We ran r²SCAN+rVV10+SOC on Nb2CSi (Imm2) and found that its mean atomic volume is 13.1 Å^3/atom.

When RhCu2Al2 (P3m1) is calculated with AM05, the mean atomic volume is 14.2 Å^3/atom.

In the lab, unstrained MgGeO3 (C2/c) shows a volume of 10.88 Å³/atom (293 K, diffraction). We ran rigid-ion Morse (force field) on post-perovskite MgGeO3 (Cmcm) (-1% biaxial strain in the (010) plane) and found that its mean atomic volume is 9.3 Å^3/atom.

When Ag2CdGeSeTe3 (Cm) (uniaxial strain ε = +1% along [100]) is calculated with MACE-MPA-0 (machine-learned potential), the mean atomic volume is 32.0 Å^3/atom.

We ran GGA-PBEsol on InGa2Zn (R-3m) and found that its mean atomic volume is 19.2 Å^3/atom.

When LaYPdZn (Amm2) is calculated with r²SCAN+SOC, the mean atomic volume is 24.8 Å^3/atom.

We ran PET-OMat-S (machine-learned potential) on In3AlBi4 (R3m) and found that its mean atomic volume is 38.6 Å^3/atom.

When ZrTa2C (Cmmm) is calculated with r²SCAN+SOC, the mean atomic volume is 16.3 Å^3/atom.

We ran r²SCAN on Ag3SO4F (P-43m) (under an applied pressure of 16 GPa) and found that its mean atomic volume is 12.0 Å^3/atom.

We ran HISS+SOC on Zn2SnTe3Se (Cm) and found that its mean atomic volume is 30.3 Å^3/atom.

We ran r²SCAN on ZrSi5N8 (F-43m) and found that its mean atomic volume is 9.2 Å^3/atom.

We ran LDA on Cd3ZnSeTe3 (R3m) and found that its mean atomic volume is 30.4 Å^3/atom.

We ran r²SCAN on InB4Sb5 (Imm2) and found that its mean atomic volume is 20.8 Å^3/atom.

We ran HSE on CaZr2Ir2 (Fmmm) and found that its mean atomic volume is 22.3 Å^3/atom.

As measured, Mg2PN3 (Cmc21) has a volume of 10.87 Å³/atom (diffraction). We ran TM on wurtzite-derived Mg2PN3 and found that its mean atomic volume is 10.7 Å^3/atom.

We ran PET-OMAD-S (machine-learned potential) on KMgRhCl6 (P312) and found that its mean atomic volume is 26.1 Å^3/atom.